Within GGA-PBE, a neutral Al monovacancy (site 2 of 4) in monoclinic ordered In₀.₂Al₀.₈Sb [Cm, monoclinic] (supercell of 30 atoms) is found to have an average outward breathing displacement of the defect's nearest neighbours of -0.219 Å and a largest atomic shift in the host crystal of 0.273 Å.

trigonal TiSn₂Se₆ [P-3m1, trigonal] was studied in r2SCAN+D3(BJ), where its lattice parameter along the a axis equals 3.743 Å and its c equals 18.48 Å.

Within r2SCAN+rVV10, tetragonal ZnCuSn₆O₈ [I4mm, tetragonal] is found to have a mean density of states in a window of roughly ±0.4 eV centred on E_F of 0.073 states/eV per atom, a spin polarization near the Fermi level of -32.82 % and a largest on-site spin moment of 0.578 μ_B.

monoclinic SnPtS₄ [C2/m, monoclinic] was studied in PBE+D3(BJ), where its CBM effective mass equals 0.94 m0.

Within GGA-PBEsol, a neutral Al vacancy (site 2 of 2) in LaAlO3 [Cmcm] (30-atom cell) is found to have a total magnetization of the cell of 3 μ_B and a largest on-site spin moment of 0.571 μ_B.

Within WC, the (110) surface of GeCSi4 [P-1] (13.8 Å film) is found to have an EA of 4.78 eV.

Within GGA-PBE, a (100)-cut slab of MnAlGe (approx. thickness 10 Å, Fe instead of the outermost Mn) is found to have a net magnetization of 0.69 μ_B/atom.

Within GGA-PBEsol, monoclinic Li₅NbO₅ [C2/m, monoclinic] is found to have a lattice parameter along the a axis of 9.646 Å, a cell parameter along the b axis of 4.006 Å and a c of 5.777 Å.

A neutral Ge vacancy in PbGeO4 [Pmn21] (24-atom cell) was studied in LDA, where its calculated energy separation between the highest filled and lowest empty states equals 0.000 eV.

Within GGA-PBE, a (0001) film of LiNbO3 (about 9 Å thick, with Na for the outermost Li) is found to have an EA of 0.74 eV.

Within GGA-PBEsol, rhombohedral Sc₂O₃ [R-3c, rhombohedral] is found to have a lattice parameter along the a axis of 5.322 Å and a c of 14.15 Å.

The (11-20) surface plane of hexagonal TiCu [P-6m2, hexagonal] (4.1 Å thick layer) was studied in GGA-PBE, where its mean density of states in a window of roughly ±0.2 eV centred on E_F equals 1.347 states/eV per atom.

Within GGA-PBE, a neutral Sc vacancy in C15 ScIr2 [Fd-3m] (24-atom cell, Ir-rich) (remark: doubtful: it includes the strain energy of another functional's geometry) is found to have a defect formation enthalpy ΔH_f of 2.06 eV.

Within PET-MAD-S 1.6 (machine-learned potential), Lu2Se3 [Immm] is found to have an average volume per atom of 27.1 Å^3/atom.

monoclinic ordered In₀.₅Ga₀.₅Sb₀.₈₇₅As₀.₁₂₅ [Pm, monoclinic] was studied in PET-MAD-S 1.6 (machine-learned potential), where its formation energy equals -0.22 eV per atom.

tetragonal LaOH [P4/nmm, tetragonal] was studied in GGA-PBE, where its average volume per atom equals 15.6 Å^3/atom.

The (001) surface of bcc Fe [Im-3m] (5.6 Å film) was studied in WC, where its mean density of states in a window of roughly ±0.2 eV centred on E_F equals 1.514 states/eV per atom, its spin polarization near the Fermi level equals -52.10 % and its largest on-site spin moment equals 2.860 μ_B.

Within r²SCAN, the (10-10) surface plane of trigonal PdNi₂ [P-3m1, trigonal] (4.6 Å thick layer) (remark: doubtful: it includes the strain energy of another functional's geometry) is found to have a specific surface energy of 1.96 J/m^2.

Within r²SCAN, the (110) surface plane of tetragonal ordered Sc₀.₅In₀.₅N [P4/mmm, tetragonal] (6.8 Å thick layer) is found to have an ionization potential (IP) of 3.83 eV.

Within GGA-PBE, a neutral interstitial H atom in zincblende MgO (32-atom simulation cell, O-rich chemical potentials) (remark: doubtful) is found to have a defect formation enthalpy ΔH_f of 2.50 eV.

Within r2SCAN+D3(BJ), a Ba atom occupying an Y lattice site in y-Y₂Si₂O₇ (1 in every 8 substituted) is found to have a calculated largest energy gap near the Fermi level of 5.106 eV and a calculated energy separation between the highest filled and lowest empty states of 0.550 eV.

Within GGA-PBE, orthorhombic TiVO₄ [Cmmm, orthorhombic] is found to have a mean density of states in a window of roughly ±0.2 eV centred on E_F of 0.487 states/eV per atom, a spin polarization near the Fermi level of 99.64 % and a largest on-site spin moment of 0.953 μ_B.

monoclinic TaWGe₂Si₂ [Cm, monoclinic] was studied in LDA (remark: doubtful: it includes the strain energy of another functional's geometry), where its formation energy equals -0.29 eV per atom.

cubic Hf₄CN₃ [Pm-3m, cubic] was studied in rSCAN, where its mean density of states in a window of roughly ±0.4 eV centred on E_F equals 0.267 states/eV per atom.

ε-Ag₃Sn [Pmmn, orthorhombic] was studied in SevenNet-l3i5 (machine-learned potential), where its formation energy equals -0.02 eV per atom. Experimentally, Ag3Sn (Pmmn) has a formation enthalpy of -18.8 kJ/mol (extrapolated from measurements at 327 to 427 K, at 298 K, by electromotive force measurements).

Within GGA-PBE, the (010) surface plane of orthorhombic BaScGeSi [Amm2, orthorhombic] (8.5 Å thick layer) is found to have an average distance from each atom to its closest neighbor of 2.753 Å, a film thickness (nucleus to nucleus) of 6.928 Å and a minimum atomic pair distance r_min of 2.422 Å.

Within GGA-PBE, triclinic SnGe₂CSi₈ [P1, triclinic] (remark: doubtful: it includes the strain energy of another functional's geometry) is found to have a SnGeSi₄–GeCSi₄ mixing energy (P-1 endmembers as reference) of 100.3 meV per atom.

Within r²SCAN, the (010) surface plane of monoclinic ordered Ga₀.₅Al₀.₅P₀.₇₅As₀.₂₅ [Cm, monoclinic] (5.9 Å thick layer) is found to have an EA of 4.97 eV.

A neutral Pb monovacancy (next to 4 Ge) in tetragonal GePb₂ [I-4m2, tetragonal] (supercell of 30 atoms) was studied in r²SCAN, where its mean density of states in a window of roughly ±0.4 eV centred on E_F equals 0.373 states/eV per atom.

Within rev-vdW-DF2, trigonal GeBi₄Te₇ [P-3m1, trigonal] is found to have a lattice parameter along the a axis of 4.391 Å and a c of 23.86 Å. Experiment gives GeBi4Te7 (P-3m1) a = 4.352 Å (hexagonal).

monoclinic Al₆PSb₂As₃ [Pm, monoclinic] was studied in mBJ, where its harmonic average of the effective mass of holes over crystal directions equals 0.304 m0.

The (0001) surface plane of β-Si₃N₄ (7.3 Å thick layer) was studied in GGA-PBE, where its ionization potential (IP) equals 5.78 eV.